Computed values

Zn2STe (P-4m2), biaxial ε∥ = -1.5%, (110) plane
functional: rev-vdW-DF2
remark: without LO-TO splitting
highest Γ-point phonon frequency: 259 1/cm

CuAlAsI, freestanding sheet
functional: DFT (PBE)
lattice parameter a: 4.086 Å
average nearest-neighbour interatomic distance: 2.488 Å
out-of-plane distance between the outermost atoms: 4.003 Å
shortest bond length from As to its first coordination sphere: 2.317 Å
largest As–ligand distance in the first coordination shell: 2.419 Å

cobalt zinc oxide CoZnO2 (P3m1), biaxial ε∥ = -1%, (0001) plane
functional: DFT-LDA
remark: not the ground state
out-of-plane strain ε⊥ for the (0001) orientation: 1.051 %

CaZrO3 (Pnma)
functional: DFT-LDA
cell volume per atom: 12.4 Å³ per atom
measured: volume = 12.87 Å³/atom (diffraction)

W2Zr2S5Se3 (P3m1)
functional: GFN1-xTB (tight binding)
remark: doubtful: it relaxed to a cell whose proportions differ from the given one's by over 8%
wavenumber of the lowest-lying optical phonon at the Brillouin zone centre (negative if imaginary): 11.30 1/cm

beryllium iron silicide Be8FeSi4 (C2/m)
functional: DFT (PBE)
magnetization M: 0.00 μB per atom

B4N3P (Cm), biaxial ε∥ = -0.75%, (001) plane
functional: DFT (PBE)
orientationally averaged effective hole mass (harmonic average): 0.352 m0
E_strain: 1.707 meV/atom
mean in-plane stress (negative in compression): -4.994 GPa

barium zirconium titanium oxide Ba3ZrTi2O9 (P4/mmm)
functional: DFT (PBEsol)
formation energy from the elements: -3.24 eV atom⁻¹

InGaSe2 (I222), +1% biaxial strain in the (001) plane
functional: DFT (PBE)
lattice parameter a: 6.684 Å
lattice parameter b: 8.074 Å
unit-cell parameter c: 8.021 Å
density: 5.255 g cm⁻³
average nearest-neighbour interatomic distance: 2.711 Å
shortest bond length from In to its first coordination sphere: 2.645 Å

Cu3TeS3Cl (R3m), +1% biaxial strain in the (11-20) plane
functional: DFT (PBE)
remark: without LO-TO splitting
highest Γ-point phonon frequency: 330 1/cm
measured: unstrained Cu3TeS3Cl (R3m): highest zone-centre phonon = 359 cm⁻¹ (powder, Raman)

rhombohedral CrCl3 (R-3), -1.5% strain applied along the [11-20] axis
functional: vdW-DF-C09
maximum site-projected spin moment: 2.818 μ_B
measured: CrCl3 (R-3): ordered moment = 2.86 μB (for Cr, at 5.5 K, by neutron diffraction, on a single crystal)

CrPC (R-3m)
functional: rev-vdW-DF2
formation energy from the elements: 0.44 eV atom⁻¹

barium hafnium lead oxide Ba3HfPb2O9 (P4/mmm)
functional: r2SCAN meta-GGA
formation energy from the elements: -2.54 eV atom⁻¹

GeSn2N4 (I-42d)
functional: PET-MAD-S 1.6 (machine-learned potential)
G_Hill: 62.53 GPa
Young's modulus (Voigt–Reuss–Hill average): 157.9 GPa
stiffness matrix element C11: 137.9 GPa
stiffness matrix element C12: 100.1 GPa
stiffness matrix element C13: 83.60 GPa
stiffness matrix element C33: 193.8 GPa

yttrium lutetium tantalum oxide YLuTa2O8 (C2)
functional: MACE-MPA-0 (machine-learned potential)
cell volume per atom: 12.3 Å³ per atom

Ta-Ru-Al compound TaRu2Al (P4/mmm)
functional: vdW-DF-C09
formation energy from the elements: -0.64 eV atom⁻¹

hafnium tin sulfide HfSnS4 (P-3m1), lattice parameters set to HfSnSe4 values
functional: rev-vdW-DF2
bulk modulus B0: 12 GPa

Ti-W-Cu compound Ti3W2Cu5 (P3m1), at 10 GPa
functional: MACE-MPA-0 (machine-learned potential)
cell volume per atom: 13.7 Å³ per atom

Sr2TiMnO6 (Fm-3m)
functional: PBE+U
formation energy from the elements: -3.03 eV atom⁻¹

Ba2PbGeF12 (C2/m), -4.5% uniaxial strain along [010]
functional: PW91
orientationally averaged effective hole mass (harmonic average): 3.944 m0
E_strain: 4.460 meV/atom
σ (uniaxial, tension positive): -1.649 GPa

lithium aluminum zirconium oxide LiAlZr2O6 (Pmm2)
functional: LAK
remark: doubtful
orientationally averaged effective hole mass (harmonic average): 1.922 m0

zinc cadmium sulfide Zn2CdS3 (Cmc21)
functional: r2SCAN meta-GGA
electron band mass: 0.19 m0

lanthanum copper sulfide LaCuS2 (P21/c), at 4 GPa
functional: DFT (PBEsol)
lattice parameter a: 6.330 Å
lattice parameter b: 7.163 Å
unit-cell parameter c: 6.726 Å
density: 5.859 g cm⁻³
average nearest-neighbour interatomic distance: 2.416 Å
shortest bond length from S to its first coordination sphere: 2.268 Å
measured: LaCuS2 (monoclinic, P21/c) at ambient pressure: density = 5.3 g/cm³ (single crystal, X-ray density); LaCuS2 (P21/c): a = 6.619, b = 7.31, c = 6.926 Å (diffraction, on the paper's own axes)

platinum nickel silicide PtNiSi (F-43m)
functional: DFT-LDA
cell volume per atom: 13.9 Å³ per atom

Cd4S3Se (P-43m), +1% uniaxial strain along [110]
functional: DFT (PBE)
calculated smallest direct gap: 0.835 eV

In2Ge2O7 (Fd-3m), -0.5% biaxial strain in the (110) plane
functional: r2SCAN meta-GGA
electron band mass: 0.23 m0

V-Mn-Al compound VMn2Al (P42/mmc)
functional: MACE-MPA-0 (machine-learned potential)
formation energy from the elements: -0.32 eV atom⁻¹

titanium yttrium aluminum oxide TiYAl2O6 (P-3m1)
functional: DFT (PBE)
lattice parameter a: 3.311 Å
unit-cell parameter c: 11.65 Å
density: 4.306 g cm⁻³
average nearest-neighbour interatomic distance: 1.935 Å
shortest bond length from Al to its first coordination sphere: 1.857 Å
largest Al–ligand distance in the first coordination shell: 1.911 Å

titanium vanadium germanide TiVGe4 (F222), biaxial ε∥ = -2.4%, (001) plane
functional: DFT (PBEsol)
average DOS within approximately ±0.2 eV of the Fermi level: 0.379 states/eV per atom
mean in-plane stress (negative in compression): -7.100 GPa

tin zirconium titanium oxide Sn2ZrTiO6 (P4/mmm)
functional: DFT (PBEsol)
lattice parameter a: 4.040 Å
unit-cell parameter c: 7.992 Å
density: 6.016 g cm⁻³
average nearest-neighbour interatomic distance: 2.129 Å
shortest bond length from Ti to its first coordination sphere: 1.894 Å
largest Ti–ligand distance in the first coordination shell: 2.020 Å

hafnium tantalum carbide HfTaC2 (R-3m)
functional: r2SCAN meta-GGA
average DOS within approximately ±0.2 eV of the Fermi level: 0.262 states/eV per atom
average band velocity magnitude at EF: 7.920 10⁵ m/s

Ir-Co compound IrCo2 (P-3m1)
functional: DFT-LDA
remark: not the ground state
cell volume per atom: 11.6 Å³ per atom